DFT results

trigonal TiSiC$_{2}$(11$\bar{2}$0) surface (P3m1), film thickness 8.1 Å | r2SCAN | valence band maximum below the vacuum level 4.44 eV
tetragonal CdZn$_{2}$Te$_{3}$(100) surface (I$\bar{4}$m2), film thickness 6.6 Å | PBEsol | average distance from each atom to its closest neighbor 2.632 Å | film thickness t from the outermost nuclear positions 4.888 Å | minimum interatomic distance 2.587 Å
rhombohedral ScNbCo$_{2}$Sb$_{2}$ (R3m) | PBE (remark: doubtful: it includes the strain energy of another functional's geometry) | heat of formation -0.58 eV per atom
tetragonal K$_{2}$HgO$_{2}$(100) surface (I4/mmm), film thickness 5.8 Å | HSE06@PBE | calculated E$_{gap}$ 1.92 eV
beta-Si$_{3}$N$_{4}$(0001) surface, film thickness 5.9 Å | PBE | calculated minimum vertical band gap 2.240 eV; vs experiment: bulk Si3N4 (γ, spinel, Fd-3m): band gap = 5.05 eV
tetragonal rutile VO$_{2}$, neutral O vacancy, 24-atom host supercell, O-rich regime | LAK (remark: doubtful: it includes the strain energy of another functional's geometry) | E$_{f}$ 3.81 eV
AgAlSSe (Cc) | LDA | hole effective mass m$_{h}$* harmonically averaged over directions 0.458 m0
cubic SrIrP (P2$_{1}$3), neutral Ir vacancy, 24 atoms per supercell, pure elements as reference | PET-MAD-S 1.6 (machine-learned potential) | E$_{f}$ 1.82 eV
monoclinic Li$_{2}$TaNbO$_{6}$ (C2) | revPBE (remark: doubtful) | effective mass of electrons 5.77 m0
tetragonal BaSrZrTiO$_{6}$ (I$\bar{4}$) | rigid-ion Morse (force field) (remark: doubtful) | mean atomic volume 13.4 A^3/atom
triclinic Ge$_{4}$HfSn$_{2}$SiO$_{16}$ (P1) | PBEsol | effective mass of electrons 0.58 m0
monoclinic ordered GaAs$_{0.2}$Sb$_{0.8}$(010) surface (Cm), film thickness 6.4 Å | r2SCAN+rVV10 (remark: doubtful: it includes the strain energy of another functional's geometry) | surface energy γ 0.72 J/m²
monoclinic TaW$_{2}$Si$_{6}$ (C2/m), vanadium replacing Ta, 1/5 substitution | PET-OMat-S (machine-learned potential) | substitution energy E$_{sub}$ -0.04 eV
fcc Ba(111) surface, film thickness 3.6 Å | PBEsol | average DOS within approximately ±0.2 eV of the Fermi level 4.368 states/eV per atom
orthorhombic HfZrNb$_{2}$O$_{8}$ (Pmm2), neutral Nb vacancy, supercell of 24 atoms | PBE | average DOS within approximately ±0.4 eV of the Fermi level 0.217 states/eV per atom
monoclinic ordered Ga$_{0.4}$Al$_{0.6}$Sb(100) surface (C2), film thickness 9.7 Å | PBEsol | E$_{vac}$ − E$_{CBM}$ 4.11 eV
hexagonal ordered W$_{0.5}$Mo$_{0.5}$S$_{2}$ (P$\bar{6}$m2), Nb replacing W, 1/4 substitution | r2SCAN+D3(BJ) | unit cell dimension a 3.197 Å | c-axis lattice parameter 12.19 Å | average of the 6 shortest interatomic distances from the doping site 2.436 Å | volume change per atom 0.372 %
orthorhombic Sc$_{6}$Al$_{3}$InN$_{10}$ (Amm2) | PET-OMat-S (machine-learned potential) | heat of formation -1.41 eV per atom
α-Sr$_{2}$VO$_{4}$(001) surface (I4/mmm), film thickness 19.1 Å | PBEsol | net spin moment 0.11 μ_B/atom
Ni2SiO4 (Fd-3m) | LDA (remark: doubtful) | maximum atom-resolved spin moment 1.526 μ_B; vs experiment: Ni2SiO4 (Pnma): ordered moment = 2.08 μB (for Ni, the larger of two sites' moments, at 2 K, by neutron diffraction, on a powder)
BiSb$_{3}$S$_{3}$Te$_{3}$, neutral S vacancy (next to 1 Bi and 2 Sb) in a sheet, supercell of 20 atoms | HSE06@PBE (remark: doubtful) | valence band maximum below the vacuum level 4.19 eV
trigonal MnFe$_{2}$Ni$_{9}$ (P$\bar{3}$m1) | PBEsol | unit cell dimension a 4.943 Å | c-axis lattice parameter 6.057 Å | density 9.003 g/cm³ | average distance from each atom to its closest neighbor 2.462 Å | minimum interatomic distance 2.458 Å
orthorhombic InI(010) surface (Cmcm), film thickness 6.2 Å | SCAN (remark: doubtful: it includes the strain energy of another functional's geometry) | surface energy γ 0.10 J/m²
trigonal ordered W$_{0.5}$Mo$_{0.5}$Al$_{5}$ (P312), Fe replacing Al (site 5 of 5), 1/40 substitution | r2SCAN | average DOS within approximately ±0.4 eV of the Fermi level 0.216 states/eV per atom | spin polarisation near the Fermi level -8.34 % | maximum atom-resolved spin moment 2.853 μ_B